Computed values

* SiH₃Cl (monochlorosilane) (space group Cmc2₁): optB86b-vdW average volume per atom 16.6 Å3/atom
* In₄IrNa (space group Fmmm), spin polarization neglected: r²SCAN calculated electronic band gap 0.00 eV
* Mn4Ni3Sb4 (space group P-43m): PBE calculated electronic band gap 0.00 eV
* MnCs₃Br₅ (space group I4/mcm): HSE06 calculated electronic band gap 5.13 eV
* Ta₂ThKN₅ (space group P4/mmm): r²SCAN net spin moment 0.00 Bohr magnetons per atom
* HgTl₂Se₄ (space group I4̄2d): r2SCAN+rVV10 net spin moment 0.00 Bohr magnetons per atom
* RhPdTe₂Br₂ (space group C2/m): r2SCAN+rVV10 formation energy per atom -0.47 eV per atom
* CeOF₂ (space group P2₁2₁2₁): r²SCAN bulk modulus 141 GPa
* double perovskite MoNiBa₂O₆ (space group Fm3̄m): PBE largest atomic magnetic moment 1.54 Bohr magnetons, μ0M 0.00 T, energy of the lowest non-ferromagnetic order relative to the ferromagnetic state -55 meV per magnetic atom; vs measured: ordered moment = 2.04 μB (for Ni, by neutron diffraction, on a powder)
* TlCoCl₃ (thallium cobalt trichloride) (space group Pnma): r2SCAN+U+rVV10 mass per unit volume 5.35 g/cm3
* GaPtMn₂ (space group I4/mmm): r²SCAN mass per unit volume 10.67 g/cm3, cohesive energy of the solid 4.26 eV per atom, total DOS at the Fermi energy 0.513 per eV per atom
* NiRb₂H₆ (space group Fm3̄m): r2SCAN+rVV10 formation energy per atom -0.27 eV per atom
* ScCoB4 (space group Cmmm): r²SCAN modulus of elasticity in shear 189 GPa, Young's modulus 447 GPa
* AlLiSiS₄ (space group I4̄): r2SCAN+rVV10 formation energy per atom -1.15 eV per atom
* CoKO₂ (space group Ima2): r2SCAN+U average volume per atom 15.5 Å3/atom; vs measured: CoKO2 (P4/nmm): volume = 14.36 Å³/atom (diffraction)
* NbMn₃O₈ (space group Cmmm): r²SCAN mass per unit volume 5.29 g/cm3, ΔE vs. competing phases 12 meV/atom, cohesive energy of the solid 5.50 eV per atom, total DOS at the Fermi energy 0.11 per eV per atom